Computed values

Within r2SCAN+D4, ZnHg6Te7 in R3m, rhombohedral is found to have a calculated band gap of 0.00 eV. Within GW (G0W0 from PBE), rhombohedral Ba2BiSbO6 is found to have a calculated band gap of 2.83 eV. Within GGA-PBEsol, Zr5MoN6 in P-3m1, trigonal is found to have a formation energy of -1.65 eV per atom. Zr2TiGeO8 in Pmmm, orthorhombic was studied in r2SCAN+SOC, where its calculated band gap equals 1.70 eV. Experiment gives Cu2S (P43212) a volume of 15.02 Å³/atom (diffraction). Within PET-OMat-S (machine-learned potential), tetragonal copper(I) sulfide is found to have a volume of 14.8 Å³ per atom. Within HSE, Ga3B2As5 in Imm2 is found to have a volume of 18.8 Å³ per atom. Within rigid-ion Morse (force field), anatase-type zirconia in I4_1/amd, tetragonal ((110) plane strained biaxially by -1.2%) is found to have an energy relative to the unstrained cell of 2.714 meV/atom and a mean in-plane stress, positive in tension of -2.554 GPa. Within TM, YLuV2Se8 in I-4, tetragonal is found to have a volume of 24.3 Å³ per atom. VBiTe in Pmn2_1, orthorhombic was studied in HSE (remark: not the ground state), where its calculated band gap equals 0.00 eV. Within PET-OMat-S (machine-learned potential), ZrCoNiZn in F-43m, cubic (+1% uniaxial strain parallel to [111]) (remark: without LO-TO splitting) is found to have a highest zone-center phonon of 221 cm⁻¹. RuNO2F6 in Cmmm, orthorhombic was studied in HSE06+D3(BJ), where its magnetic moment equals 0.30 μB per atom. Sr2RuN2 in I4/mmm was studied in GGA-PBEsol, where its elastic constant C44 equals 31.34 GPa, its Poisson's ratio (Hill average) equals 0.291, its longitudinal speed of sound in a polycrystal equals 4.725 km/s, its transverse speed of sound in a polycrystal equals 2.566 km/s and its elastic Debye temperature equals 321.4 K. Within revM11, In3GaN2As2 in Cm, monoclinic is found to have a calculated band gap of 4.22 eV. CdAlAsTe in R3m, rhombohedral was studied in r²SCAN, where its formation energy equals -0.47 eV per atom. Within DFT-LDA, Ta2NbS6 in Cm, monoclinic is found to have a formation energy of -1.21 eV per atom. Within DFT-LDA, NbOsAs in F-43m, cubic (cell parameters taken from NbOsSb) is found to have a density of states within about 0.2 eV of the Fermi level of 0.093 states/eV per atom. Within DD-RSH-CAM, Pb6S3SeTe2 in C2/m (+5.4% shear strain between [010] and [100]) is found to have a calculated smallest direct gap of 0.609 eV. In5GaAs3PSb2 in P1, triclinic ((010) plane strained biaxially by -1.2%) was studied in r2SCAN+D3(BJ)-ATM, where its volume equals 28.4 Å³ per atom. In2AlGa3P6 in P1, triclinic was studied in PET-OMAD-S (machine-learned potential), where its shear modulus (Hill average) equals 37.18 GPa, its Young's modulus (Hill average) equals 95.53 GPa, its highest zone-centre vibration of the computed cell equals 423.8 cm⁻¹, its energy of mixing from InAl2P3 and InGa2P3 in the Cc structure equals 1.161 meV/atom, its Poisson's ratio (Hill average) equals 0.285 and its Vickers hardness (empirical estimate) equals 5.614 GPa. BaMgAuAg in R3m, rhombohedral was studied in DFT-LDA, where its volume equals 25.7 Å³ per atom. Zn2HgO3 in R-3m, rhombohedral was studied in r²SCAN (remark: doubtful: two programs disagree under PBEsol), where its calculated band gap equals 0.87 eV. Within SevenNet-0 (machine-learned potential), K2BiF6 in P-3m1 is found to have a formation energy of -2.45 eV per atom. Within GGA-PBEsol, potassium hexafluorotantalate in R-3, rhombohedral is found to have a shear modulus (Hill average) of 5.38 GPa, a Young's modulus (Hill average) of 14.38 GPa, an elastic constant C11 of 22.17 GPa, an elastic constant C12 of 8.07 GPa and an elastic constant C13 of 13.48 GPa. CdI2-type vanadium diiodide in P-3m1, trigonal (-3% uniaxial strain parallel to [1-100]) was studied in r2SCAN+rVV10, where its largest spin moment on one atom equals 2.798 μB, its energy relative to the unstrained cell equals 5.215 meV/atom and its uniaxial stress, positive in tension equals -1.708 GPa. Cd2MnI5Cl in Cm, monoclinic (-1.5% uniaxial strain parallel to [100]) was studied in rVV10, where its largest spin moment on one atom equals 4.381 μB, its energy relative to the unstrained cell equals 0.828 meV/atom and its uniaxial stress, positive in tension equals -0.518 GPa. ordered Hf0.5Zr0.5Au4 in P4/m, tetragonal was studied in GGA-PBEsol, where its volume equals 17.5 Å³ per atom. Ca2PtAu in Amm2, orthorhombic was studied in HSE, where its calculated band gap equals 0.00 eV. BaCaAg2Te2F2 in P4mm, tetragonal was studied in r2SCAN-L, where its formation energy equals -2.03 eV per atom. NaZnCdAlSe3S in P1, triclinic was studied in MACE-MPA-0 (machine-learned potential), where its bulk modulus equals 41 GPa. Within rVV10+SOC, MgIrCuGa in F-43m is found to have a volume of 14.7 Å³ per atom. Al2NP in R3m, rhombohedral ((0001) plane strained biaxially by -4.5%) was studied in GGA-PBEsol, where its volume equals 14.0 Å³ per atom. Within r²SCAN, In2AuAlSb2P2 in P1, triclinic (cell parameters taken from In2GaAlSb2P2) is found to have a mean distance to the nearest neighbour of 2.488 Å and a mean distance from the Au site to its 4 nearest neighbours of 2.550 Å.